At the MS2 level, hexagonal Mo in P6_3/mmc shows an electronic density of states near the Fermi level (within about 0.2 eV) of 1.210 states/eV per atom and an average v_F of 5.365 10⁵ m/s.
At the rev-vdW-DF2 level, trigonal GeSn2C3 in P3m1 shows an electronic density of states near the Fermi level (within about 0.2 eV) of 0.205 states/eV per atom.
According to r2SCAN, hexagonal ordered PdNiGe0.5Si0.5 in P-6m2 has an electronic density of states near the Fermi level (within about 0.2 eV) of 0.545 states/eV per atom.
According to PBEsol, CrS in P63/mmc has an electronic density of states near the Fermi level (within about 0.2 eV) of 0.730 states/eV per atom, an average v_F of 2.815 10⁵ m/s and a maximum site-projected spin moment of 2.323 μ_B. Measurements on CrS (monoclinic, C2/c) find an ordered moment of 3.4 μB (for Cr, neutron diffraction).
According to rev-vdW-DF2, monoclinic TaWS2Te2 in Cm (+2% axial strain in the [010] direction) has an electronic density of states near the Fermi level (within about 0.2 eV) of 0.682 states/eV per atom, an energy relative to the unstrained structure of 3.819 meV per atom and an applied uniaxial stress (σ > 0 for tension) of 2.860 GPa.
According to PBEsol, CuSn3O4 in Pmm2 (on the lattice of CdSn3O4) has an electronic density of states near the Fermi level (within about 0.2 eV) of 0.292 states/eV per atom.
According to WC, a sheet of VSnSe4 has an electronic density of states near the Fermi level (within about 0.2 eV) of 0.498 states/eV per atom, a spin polarisation near the Fermi level of 58.97 % and a maximum site-projected spin moment of 0.898 μ_B.
According to PBE, orthorhombic ZrW3Si4 in Pmm2 has an electronic density of states near the Fermi level (within about 0.2 eV) of 0.425 states/eV per atom.
At the LDA level, a freestanding sheet of TaMoS4 shows an electronic density of states near the Fermi level (within about 0.2 eV) of 0.445 states/eV per atom.
According to WC, cubic FeO in Fm-3m ((111) in-plane biaxial strain of +0.8%) has an electronic density of states near the Fermi level (within about 0.2 eV) of 0.642 states/eV per atom, an average v_F of 3.058 10⁵ m/s, a spin polarisation near the Fermi level of -91.19 % and a maximum site-projected spin moment of 3.574 μ_B. In experiments on FeO (Fm-3m), the ordered moment is 4.03 μB (for Fe, for the composition Fe₀.₉₉O, at 8 K, by neutron diffraction, on a powder).
At the r2SCAN level, cubic LiIr2Sn in Fm-3m shows an electronic density of states near the Fermi level (within about 0.2 eV) of 0.245 states/eV per atom and an average v_F of 10.27 10⁵ m/s.
At the LDA level, trigonal MnCuTe2 in P-3m1 shows an electronic density of states near the Fermi level (within about 0.2 eV) of 0.665 states/eV per atom, an average v_F of 3.867 10⁵ m/s, a spin polarisation near the Fermi level of -12.04 % and a maximum site-projected spin moment of 3.677 μ_B.
According to optB86b-vdW, orthorhombic CuO2 in Cmcm has an electronic density of states near the Fermi level (within about 0.2 eV) of 0.785 states/eV per atom.
At the PBE level, orthorhombic VTaSe4 in Cmmm (-0.75% axial strain in the [001] direction) shows an electronic density of states near the Fermi level (within about 0.2 eV) of 0.689 states/eV per atom, a spin polarisation near the Fermi level of 72.42 %, a maximum site-projected spin moment of 1.565 μ_B, an energy relative to the unstrained structure of 0.233 meV per atom and an applied uniaxial stress (σ > 0 for tension) of -0.450 GPa.
At the PBEsol level, orthorhombic RuFe in Cmmm shows an electronic density of states near the Fermi level (within about 0.2 eV) of 1.362 states/eV per atom, an average v_F of 3.530 10⁵ m/s, a spin polarisation near the Fermi level of 4.36 % and a maximum site-projected spin moment of 2.642 μ_B.
At the PBE+D3(BJ) level, NbMoS3Se in P3m1 (+3.6% biaxial strain in the (0001) plane, other dimensions held) shows an electronic density of states near the Fermi level (within about 0.2 eV) of 0.481 states/eV per atom, an energy relative to the unstrained structure of 33.50 meV per atom and a mean in-plane stress (negative in compression) of 7.766 GPa.